[r2SCAN meta-GGA] C11b Ti₂Pd: bulk modulus K = 152 GPa
[r²SCAN+rVV10] La₁₀Pb₃Sb₃ in P6̄2m, No. 189: bulk modulus K = 50 GPa
[r²SCAN+rVV10] triclinic nickel metavanadate: bulk modulus K = 118 GPa
[r2SCAN meta-GGA] Sr₄Pd₃Ge in Amm2, No. 38: bulk modulus K = 39 GPa
[r²SCAN+D4] ordered GeTe₀.₅Se₀.₅ in Pmc2₁, No. 26: bulk modulus K = 24 GPa [measured: GeTe0.5Se0.5 (alloy, R3m): bulk modulus 43 GPa (synchrotron powder XRD in a diamond anvil cell)]
[r²SCAN+U] Ac3CoO6 in Cmc21: bulk modulus K = 104 GPa
[r2SCAN meta-GGA] Ni2Si in Pnma: bulk modulus K = 215 GPa [measured: bulk modulus 147 GPa (orthorhombic Pbnm, x-ray diffraction)]
[r2SCAN meta-GGA] Y₇Ru₂Te₂ in Imm2, No. 44: bulk modulus K = 65 GPa
[DFT (PBEsol)] La8Ge5Bi in I-4: bulk modulus K = 54 GPa
[r²SCAN+rVV10] Ag2MoO4 in Fd-3m: bulk modulus K = 92 GPa
[r2SCAN meta-GGA] Lu2Fe2P2N in C2/m: bulk modulus K = 113 GPa
[r2SCAN meta-GGA] Ta₅W₄ in I4/mmm, No. 139: bulk modulus K = 248 GPa
[r²SCAN+U] SrZnNi(PO₄)₂ in P1̄, No. 2: bulk modulus K = 92 GPa
[r²SCAN+rVV10] AgIn₃As₂S₂ in P4̄m2, No. 115: bulk modulus K = 61 GPa
[r²SCAN+rVV10] Re₄As₆Se₃ in R3m, No. 160: bulk modulus K = 112 GPa
[r²SCAN+rVV10] In₂Te₂S in R3m, No. 160: bulk modulus K = 28 GPa
[r2SCAN meta-GGA] TiTaN in P3m1: bulk modulus K = 249 GPa
[r2SCAN meta-GGA] Zr₄Ir₂N in Fd3̄m, No. 227: bulk modulus K = 196 GPa
[r²SCAN+rVV10] Al₅As₃S₃ in Cm, No. 8: bulk modulus K = 56 GPa
[r2SCAN meta-GGA] YTi₄N₄ in I4/m, No. 87: bulk modulus K = 212 GPa
[r²SCAN+rVV10] AgHg₈Zn₃Se₁₂ in P1, No. 1: bulk modulus K = 57 GPa
[r2SCAN meta-GGA] La₃Ir₂Cu in Pnma, No. 62: bulk modulus K = 66 GPa
[r²SCAN+rVV10] cubic perovskite barium metasilicate in Pm3̄m, No. 221: bulk modulus K = 211 GPa
[r2SCAN meta-GGA] Fe3Pt4Ag in P4/mmm: bulk modulus K = 199 GPa